First-principles data

Q: What does HSE06 give for spinel Sn3N4?
A: The stiffness matrix element C33 is 297 GPa, the stiffness matrix element C44 is 146 GPa and the stiffness matrix element C66 is 146 GPa.

Task: estimate the vdW-DF3-opt2 result for Co2B (I4/mcm).
Answer: mean atomic volume 8.6 A^3/atom
Measurements on it find a volume of 8.85 Å³/atom (diffraction).

Q: What does AM05 give for La2S3 (Pnma)?
A: The unit-cell parameter a is 7.507 Å, the unit-cell edge length b is 4.122 Å and the cell length c is 15.673 Å.
As measured, it has a = 7.66, b = 4.22, c = 15.95 Å (diffraction, on the paper's own axes).

Q: What does r2SCAN+rVV10 give for Mn2Ti (P63/mmc, no. 194) (remark: in its own antiferromagnetic order)?
A: The magnetic moment per atom is 0.00 μ_B/atom.

Q: What does revTPSS give for Tl-2212 (Cu2CaBa2Tl2O8)?
A: The magnetic moment per atom is 0.00 μ_B/atom.

Task: estimate the G0W0@PBE result for antifluorite Mg2Ge (Fm-3m, no. 225) (using the r²SCAN-relaxed structure).
Answer: calculated Eg^dir 1.66 eV
Measurements on it find a smallest direct gap of 1.6 eV (fluorite, Γ15 to Γ1 transition, from optical spectra).

Q: What does r2SCAN+rVV10 give for V4O7 (P-1, no. 2)?
A: The enthalpy of formation is -2.73 eV per atom.
In experiments on it, the formation enthalpy is -631 kcal/mol (298 K).

Task: estimate the optB88-vdW result for Fe2Ca2O5 (Pnma, no. 62).
Answer: isotropic shear modulus 49.8 GPa, isotropic Young's modulus 132 GPa, effective isotropic Poisson ratio 0.328, stiffness matrix element C11 187 GPa, stiffness matrix element C12 94.7 GPa and stiffness matrix element C13 90.6 GPa

Task: estimate the BEEF-vdW result for InNaO2 (R-3m, no. 166).
Answer: unit-cell parameter a 3.295 Å and cell length c 16.611 Å
Measurements on it find a = 3.235, c = 16.35 Å (CsCl2I type).

Task: estimate the B3LYP result for scheelite-type BaMoO4 (I41/a) (remark: the highest polar mode's).
Answer: TO phonon wavenumber at the Brillouin zone centre 811 cm^-1

Q: What does HISS give for Sn3HgCs2S8 (P212121, no. 19) (lattice parameters and atomic positions from r2SCAN+rVV10)?
A: The calculated band gap is 3.04 eV.
Measurements on it find a band gap of 2.72 eV (orthorhombic).

Task: estimate the PBE+D3 result for Rb4GeP4Se12 (Pca21, no. 29).
Answer: unit-cell parameter a 14.145 Å, unit-cell edge length b 7.197 Å and cell length c 24.165 Å
When it is measured, a = 14.188, b = 7.357, c = 24.291 Å (293 K, diffraction, on the paper's own axes).